Simulation summary

## In3AsSe6 (P-1)
r2SCAN+rVV10 results
E$_{form}$ of the lowest-energy stoichiometric antisite pair: 0.24 eV

## hexagonal K1 Sb1 Zn1 (P6$_3$/mmc)
r2SCAN+rVV10 results
volume per atom: 30.4 Å^3/atom
expt.: volume = 31.24 Å³/atom (diffraction)